Task: estimate the GGA-PBEsol result for Ca$_{2}$ZnAsSb (space group Cmc2$_{1}$).
Answer: atomic volume 25 A^3/atom

Task: estimate the HSEsol result for Hf5Mn4Cu (space group P4/mmm) (+2.4% uniaxial strain along [110]).
Answer: net magnetic moment μ 0.5 Bohr magnetons per atom

Q: What does HSE give for AgCuSe6 (space group C2/m)?
A: The density of states N(E) averaged over approximately E$_{F}$ ± 0.2 eV is 0.266 states/eV per atom.

Task: estimate the PET-MAD-S 1.6 (machine-learned potential) result for Sn$_{2}$Pb$_{3}$Si$_{3}$ (space group Amm2) (under biaxial strain of +1.5% in the (001) plane).
Answer: E(ε) − E(0) 2.953 meV/atom and average in-plane stress (σ$_{xx}$ + σ$_{yy}$)/2 (tensile > 0) 0.991 GPa

Q: What does mBEEF give for Mg$_{2}$PN$_{3}$ (space group Cmc2$_{1}$) (under biaxial strain of -1.2% in the (100) plane)?
A: The m$_{e}$* is 0.41 m₀.

Q: What does GFN1-xTB (tight binding) give for B$_{5}$AlN$_{4}$P$_{2}$ (space group R3) (under biaxial strain of +1% in the (0001) plane)?
A: The calculated minimum vertical band gap is 1.430 eV.

Q: What does HSE give for Rb3NbSeTe3 (space group R3m)?
A: The calculated minimum vertical band gap is 1.962 eV and the hole effective mass (harmonic mean over directions) is 0.898 m₀.

Task: estimate the MS1 result for PVO$_{4}$ (space group Cmcm).
Answer: maximum site-projected spin moment 1.847 μB
In experiments on PVO4 (Cmcm), the ordered moment is 0.8 μB (for V, 2 K, neutron powder diffraction).

Task: estimate the r²SCAN result for SnGe (space group Pmma).
Answer: B$_{0}$ 54 GPa

Task: estimate the r²SCAN+rVV10 result for BaSr$_{2}$CaHf$_{2}$Ti$_{2}$O$_{12}$ (space group R3m) (remark: doubtful: it includes the strain energy of another functional's geometry).
Answer: E$_{f}$ -3.6 eV atom⁻¹

Task: estimate the PET-OMat-S (machine-learned potential) result for CaZn$_{2}$Sn$_{2}$ (space group I4/mmm) (remark: without LO-TO splitting).
Answer: maximum zone-center phonon frequency (no LO-TO splitting) 176 cm-1

Task: estimate the GGA-PBEsol result for CaCuO$_{2}$ (space group Cmmm) (at a pressure of 4 GPa).
Answer: atomic volume 11 A^3/atom

Task: estimate the r²SCAN result for TaAsTe (space group P4/nmm).
Answer: density of states N(E) averaged over approximately E$_{F}$ ± 0.2 eV 0.576 states/eV per atom

Q: What does r²SCAN give for Al$_{6}$BAs$_{7}$ (space group R3m)?
A: The atomic volume is 22 A^3/atom.

Task: estimate the PET-MAD-S 1.6 (machine-learned potential) result for K2AcBiS4 (space group P2/m).
Answer: E$_{f}$ -1.5 eV atom⁻¹

Q: What does HSE give for Li$_{2}$MgCl$_{2}$Br$_{2}$ (space group Cmmm) (remark: doubtful)?
A: The hole effective mass (harmonic mean over directions) is 1.099 m₀.

Q: What does r²SCAN give for MnGe$_{4}$S$_{5}$ (space group I4) (remark: not the ground state)?
A: The maximum site-projected spin moment is 4.455 μB.

Task: estimate the HISS result for C$_{5}$H$_{5}$NTe$_{3}$ (space group P$\bar{1}$) (under biaxial strain of -1.2% in the (001) plane).
Answer: calculated minimum vertical band gap 1.081 eV

Task: estimate the WC result for Ba$_{2}$CoZnO$_{2}$S$_{2}$ (space group P3m1).
Answer: E$_{f}$ -1.6 eV atom⁻¹

Q: What does GGA-PBEsol give for CaLu$_{2}$O$_{4}$ (space group Fd$\bar{3}$m) (remark: doubtful)?
A: The hole effective mass (harmonic mean over directions) is 1.682 m₀.

Q: What does vdW-DF-C09 give for HfTiVS$_{6}$ (space group P3m1)?
A: The net magnetic moment μ is 0.1 Bohr magnetons per atom.

Q: What does GGA-PBEsol give for Fe2Co2Pd4As3P (space group Fmm2) (+2.4% shear strain between [010] and [001])?
A: The calculated electronic band gap is 0.0 eV.

Task: estimate the GGA-PBEsol result for Pb$_{3}$Si$_{13}$ (space group R3m) (+1.5% [0001] uniaxial strain).
Answer: density of states N(E) averaged over approximately E$_{F}$ ± 0.4 eV 0.194 states/eV per atom, E(ε) − E(0) 1.855 meV/atom and applied uniaxial stress (σ > 0 for tension) 1.601 GPa

Task: estimate the HSE result for CuCdGe$_{2}$As$_{4}$ (space group I$\bar{4}$) (remark: doubtful: the average over energy may be far from the value at the Fermi level itself, and can even change the other way).
Answer: density of states N(E) averaged over approximately E$_{F}$ ± 0.2 eV 0.406 states/eV per atom

Task: estimate the HSE result for Mg2PbZnTe4 (space group Pm).
Answer: avg. NN distance at the Pb site (4 neighbors) 3.081 Å

Task: estimate the B1WC result for cesium hexafluoromanganate(IV) (Cs$_{2}$MnF$_{6}$) (space group P$\bar{3}$m1) (+2% (0001) biaxial strain, out-of-plane dimension fixed).
Answer: calculated electronic band gap 5.0 eV

Q: What does MS-PBEl give for CrGeO3 (space group Pmma) (spins ferromagnetic)?
A: The net magnetic moment μ is 0.8 Bohr magnetons per atom.

Q: What does r²SCAN give for alpha-B (space group R-3m)?
A: The atomic volume is 7 A^3/atom.
In the lab, it shows a volume of 7.32 Å³/atom (diffraction).

Q: What does rSCAN give for Al$_{2}$SSe$_{2}$ (space group I4$_{1}$md) (remark: doubtful: it includes the strain energy of another functional's geometry)?
A: The E$_{f}$ is -1.1 eV atom⁻¹.

Task: estimate the r²SCAN result for MgCd2ZnSe4 (space group P1).
Answer: E$_{f}$ -0.9 eV atom⁻¹

Task: estimate the BLYP+D3(BJ) result for SrCuOF (space group P4/nmm).
Answer: E$_{f}$ -2.3 eV atom⁻¹

Q: What does r²SCAN give for Ti$_{7}$Ni (space group Im$\bar{3}$m)?
A: The density of states N(E) averaged over approximately E$_{F}$ ± 0.2 eV is 1.895 states/eV per atom, the G$_{VRH}$ is 32.34 GPa, the modulus of elasticity (Hill average) is 89.07 GPa, the elastic modulus C$_{11}$ is 145.1 GPa, the elastic modulus C$_{12}$ is 108.5 GPa and the elastic modulus C$_{44}$ is 47.41 GPa.